Formula	Space group	System	Functional	Remark	Result	experiment
ordered In₀.₅Al₀.₅P₀.₇₅As₀.₂₅	P3m1	(112̄0) slab, 10.1-Å-thick slab	r2SCAN+D3(BJ)-ATM	-	ionization potential 5.6 eV	-
In₄NP₂As	Cm	(010) slab, 8.0-Å-thick slab	DFT (PBEsol)	-	ionization potential 5.2 eV	-
CaRu4Sn6	I-42m	(001) surface, 14.7 Å film	PET-OMAD-S (machine-learned potential)	-	surface energy 1.5 J/m²	-
NbZrCo₄Ge₄	Cmmm	-	PET-OMat-S (machine-learned potential)	-	energy of formation -0.3 eV per atom	-
Mg3ZnO4	P-43m	P substituting for O, 1 in 16	PBEsol+SOC	-	net spin moment of the cell 0.999 μB; largest spin moment on one atom 0.305 μB; largest orbital moment on one atom, in size 0.057 μB	-
InCuCoSc	F4̄3m	(110) slab, 6.6-Å-thick slab	DFT (PBEsol)	-	density of states within about 0.2 eV of the Fermi level 0.759 states/eV per atom; largest spin moment on one atom 0.000 μB	-
InSn₂SbTe₅	P2₁	atomically thin sheet, 2L	rVV10	doubtful: differences from other cells or methods may come from unequal k-meshes, smearings or other settings	mean electron mass 0.21 electron masses	-
Ga₅InP₃Sb₃	P1	neutral antisite Sb on the Ga sublattice (Sb_{Ga}) (site 5 of 5), 24-atom supercell, elemental reference states	r2SCAN meta-GGA	-	defect formation energy 2.1 eV	-
Ir₃NbRu₆Cu₆	P3m1	-	DFT-LDA	-	density of states within about 0.4 eV of the Fermi level 0.809 states/eV per atom	-
tetragonal double perovskite barium yttrium tantalate	-	(100) slab, 11.8-Å-thick slab	HSE06 hybrid DFT	-	calculated band gap 4.9 eV	bulk Ba2YTaO6 (Fm-3m): band gap = 4.6 eV (powder, diffuse reflectance)
Ag₅Sc	P4/mmm	Au-for-Ag substitution (Au_{Ag}) (next to 10 Ag), 1 of 20 replaced	r2SCAN meta-GGA	-	density of states within about 0.4 eV of the Fermi level 0.413 states/eV per atom	-
ordered Sn₀.₃₇₅Si₀.₁₂₅Ge₀.₅C	Fmm2	-	HSE06 hybrid DFT	-	energy of formation 0.5 eV per atom	-
SnFeLa₂O₆	R3̄	Zr-for-La substitution (Zr_{La}), 1 of 6 replaced	HSE06 hybrid DFT	not the ground state	calculated gap between filled and empty levels 1.821 eV; net spin moment of the cell 13 μB; largest spin moment on one atom 4.149 μB	-
ordered Zr₁.₅Ti₁.₅Au	Pmm2	neutral Au vacancy defect (Vac_{Au}) (site 1 of 2), 32-atom supercell, elemental reference states	MACE-MPA-0 (machine-learned potential)	-	defect formation energy 3.3 eV	-
PtSeTe	C2/m	neutral Se vacancy defect (Vac_{Se}), cell size N_atoms = 36	HISS	-	density of states within about 0.4 eV of the Fermi level 0.221 states/eV per atom	-
HgHI	P1	atomically thin sheet, thickness 1 layer	rMGGAC	-	ionization potential 6.4 eV	-